Simulation summary

* AgAu5In4Sb4 [P-1]: PBEsol volume per atom 23.5 Å3/atom
* COSe [No. 160]: r2SCAN+D3(BJ) bulk elastic modulus 7 GPa
* Cs2F6KTi [No. 225]: optB86b-vdW+SOC (remark: doubtful: the cells may be in different spin or electronic states, so their differences needn't come from the stated change) density of states within about 0.2 eV of the Fermi energy 0.822 states/eV per atom
* O3SnTa [No. 5]: r2SCAN (remark: doubtful: the gap is so narrow that the bands may be crossed or inverted) theoretical electronic band gap 0.05 eV
* Ti6Ge2Pt [P-62m], on the lattice of Ti6Ge2Si: HISS+SOC density of states within about 0.2 eV of the Fermi energy 0.820 states/eV per atom
* CdHg3S4 [P-43m]: r2SCAN volume per atom 25.9 Å3/atom
* Pd5Au [Cmmm]: r2SCAN cell length a 3.976 angstrom, b 11.82 angstrom, lattice constant c 3.932 angstrom, D_calc 13.10 g/cc, average nearest-neighbor distance ⟨dNN⟩ 2.771 angstrom
* gamma′-Ni3Al [Pm-3m], -2% biaxial strain in the (001) plane: HSE06 density of states within about 0.2 eV of the Fermi energy 0.220 states/eV per atom, DOS spin polarization near EF 9.97 %, maximum spin magnetic moment on a single atom 0.576 μ_B [expt.: unstrained Ni3Al (cubic Cu3Au type (L1_2), Pm-3m): ordered moment 0.075 μB (for Ni, magnetisation)]
* BTe3O3F15 [P63/m], -3% biaxial strain in the (0001) plane: GW (G₀W₀@r2SCAN) theoretical electronic band gap 9.07 eV
* As2GaInORb2 [No. 8]: GLLB-SC electron band mass 0.32 mₑ
* ZnGaAsS [R3m], -1.6% biaxial strain in the (0001) plane: HSE06 strain perpendicular to the (0001) plane 0.816 %
* Nb7Sn [I4/mmm]: HSE06 bulk elastic modulus 173 GPa
* HfTaAl [P63/mmc], on the lattice of HfZrAl: LDA (remark: doubtful) density of states within about 0.2 eV of the Fermi energy 0.462 states/eV per atom
* MnRhTe [F-43m]: RPA@PBEsol (remark: doubtful: it includes the strain energy of another functional's geometry) ΔEf -0.36 eV atom⁻¹
* Rb2AgLuF6 [Fm-3m]: PBEsol elastic tensor component C44 7.72 GPa, Hill-averaged Poisson ratio 0.389, isotropic aggregate VP 3.449 km s⁻¹, transverse sound velocity vt of the polycrystalline aggregate 1.470 km s⁻¹, Debye temperature (elastic) 187.8 K
* CoMn2Pd9 [No. 123]: PBEsol volume per atom 14.1 Å3/atom